Calculated properties

Compound & Space group & Case & Functional & Remark & Result & experiment \\
\hline
tetragonal Zn2STe & P-4m2 & (110) plane strained biaxially by -0.75% & rev-vdW-DF2 & - & calculated Eg 0.74 eV & unstrained ZnS0.5Te0.5 (alloy): band gap 2.36 eV \\
orthorhombic HfSnO4 & Cmmm & - & DFT-PBE & - & E_f -2.52 eV atom⁻¹ & - \\
tetragonal BaZrO2Se & P4/mmm & - & DFT-PBEsol & - & bulk modulus B 108 GPa & - \\
hexagonal LuRu3B2 & P6/mmm & (0001) plane strained biaxially by +1.5% & DFT-PBEsol & - & atomic volume 12.9 Å3/atom & unstrained LuRu3B2 (P6/mmm): volume 12.88 Å³/atom (diffraction) \\
tetragonal ZrHf4N5 & I4/mmm & - & DFT (LDA) & - & atomic volume 11.2 Å3/atom & - \\
trigonal In3GaS4 & P3m1 & - & PBE+D3(BJ) & - & crystal density 4.510 g/cm³; mean nearest-neighbour (NN) spacing 2.488 Å; a-axis length 3.798 Å; unit-cell edge length c 15.99 Å; average nearest-neighbor distance at the 3-coordinate S site 2.488 Å & - \\
hexagonal Cu2PN2Br & P-6m2 & - & DFT (LDA) & - & E_f 0.47 eV atom⁻¹ & - \\
TaWSe4 & - & atomically thin sheet & DFT (LDA) & - & electron work function 5.56 eV & - \\
trigonal VSn2S5Se & P3m1 & [1-100] axis strained uniaxially by -2.4% & HSEsol & - & net spin moment 0.12 Bohr magnetons per atom & - \\
trigonal Ga2AlN3 & P3m1 & - & r2SCAN+D3(BJ) & - & calculated Eg 3.14 eV & Ga2AlN3 (alloy, P63mc): band gap 4.09 eV (film, photoluminescence peak) \\
wurtzite SiGe & - & - & DFT (r2SCAN) & - & atomic volume 21.3 Å3/atom & - \\
CdSiS3 & - & atomically thin sheet & DFT (LDA) & - & E_f -0.39 eV atom⁻¹ & - \\
alpha-BeSO4 & - & [110] axis strained uniaxially by -2% & PBE+D3(BJ) & - & strain-induced change in total energy 1.008 meV per atom; axial stress under uniaxial loading (tensile positive) -1.109 GPa & - \\
orthorhombic Al2PAs & Pmn21 & in the unit cell of Ga2PAs & DFT-PBEsol & - & mean nearest-neighbour (NN) spacing 2.378 Å; average nearest-neighbor distance at the 4-coordinate Al site 2.402 Å & - \\
monoclinic SnWO5 & Cc & pressurized to 4 GPa & DFT-PBEsol & - & calculated Eg 1.48 eV & - \\
Pb2NbZrO6 & Fm-3m & - & DFT-PBE & - & a-axis length 8.273 Å; crystal density 8.148 g/cm³; mean nearest-neighbour (NN) spacing 2.213 Å; shortest Nb–X distance (X in the first shell) 2.024 Å; longest Nb–neighbour distance in the first coordination sphere 2.024 Å & - \\
cubic SnS2 & Pa-3 & - & PET-OMat-S (machine-learned potential) & - & shear modulus (VRH average) 21.84 GPa; VRH-averaged elastic modulus E 59.43 GPa; stiffness matrix element C11 89.11 GPa; stiffness matrix element C12 62.12 GPa; stiffness matrix element C44 30.16 GPa; Hill-averaged Poisson ratio 0.361 & - \\
tetragonal Mg2SnPF3 & P4/mmm & - & DFT (LDA) & - & crystal density 3.593 g/cm³; mean nearest-neighbour (NN) spacing 2.383 Å; a-axis length 4.765 Å; unit-cell edge length c 5.196 Å; average nearest-neighbor distance at the 4-coordinate F site 2.454 Å & - \\
cubic HfV & Pm-3m & - & DFT-PBEsol & not the ground state; doubtful & atomic volume 17.3 Å3/atom & - \\
tetragonal Ba2AlTaO6 & P4/mmm & (100) plane strained biaxially by -1% & HSE06@PBE & - & calculated Eg^dir 3.079 eV & - \\
orthorhombic Ga & Cmce & - & DFT (LDA) & - & atomic volume 18.7 Å3/atom & volume 19.59 Å³/atom (diffraction) \\
hexagonal ScBi2AlO6 & P-6m2 & - & DFT-PBE & - & bulk modulus B 144 GPa & - \\
CsCl-type RuSi & Pm-3m & (001) plane strained biaxially by -2% & PET-OMat-S (machine-learned potential) & without LO-TO splitting & maximum zone-center phonon frequency (no LO-TO splitting) 260 cm⁻¹ & - \\
rhombohedral Pd3Cu3Sn2 & R3m & - & PET-OMat-S (machine-learned potential) & - & shear modulus (VRH average) 17.86 GPa; VRH-averaged elastic modulus E 51.20 GPa; stiffness matrix element C11 192.6 GPa; stiffness matrix element C12 112.9 GPa; stiffness matrix element C13 86.50 GPa; stiffness matrix element C33 193.4 GPa & - \\